When Ca2ZrTiO6 (space group P4/mmm) is calculated with DFT (PBEsol), the calculated band gap is 2.38 eV.
We ran AM05 on Nb2TaGeO8 (space group Pmm2) and found that its calculated band gap is 0.00 eV.
Measurements on LiNbO3 (R3c) find an optical gap of 3.78 eV. We ran BLYP on lithium niobate (space group Pm-3m) and found that its calculated band gap is 1.52 eV.
When PtLi4 (space group Im-3m) is calculated with DFT (PBE), the calculated band gap is 0.00 eV.
We ran HSE06@PBE on TlKPb2I6 (space group P4/mmm) and found that its calculated band gap is 1.82 eV.
We ran DFT-LDA on In2GaTe2Se (space group P3m1) and found that its calculated band gap is 0.00 eV.
Experimentally, unstrained FeSi (cubic B20, P213) has a band gap of 0.07 eV (single crystal, 10 K, infrared reflectivity with Kramers-Kronig analysis). When naquite (iron monosilicide) (uniaxial strain ∥ [001]: -3%, transverse dimensions constant) is calculated with HSEsol (remark: doubtful: the step to a band edge, which was taken from another method's bands, may not hold here), the calculated band gap is 1.28 eV.
When ordered LiCl0.25I0.75 (space group Cm) (external pressure of 0.5 GPa) is calculated with HSE06@PBE, the calculated band gap is 5.16 eV.